NpPu₂N₃ (Immm, no. 71) | r2SCAN | average volume per atom 15.2 A^3/atom
Na₂SO₃ (P-3, no. 147) | r2SCAN | average volume per atom 13.0 A^3/atom; vs measured: volume 13.10 Å³/atom (diffraction)
Np3PuO8 (Pm-3m) | r2SCAN | average volume per atom 13.3 A^3/atom
Ca₂PuO₅ (C2/c, no. 15) | r2SCAN+U | average volume per atom 15.0 A^3/atom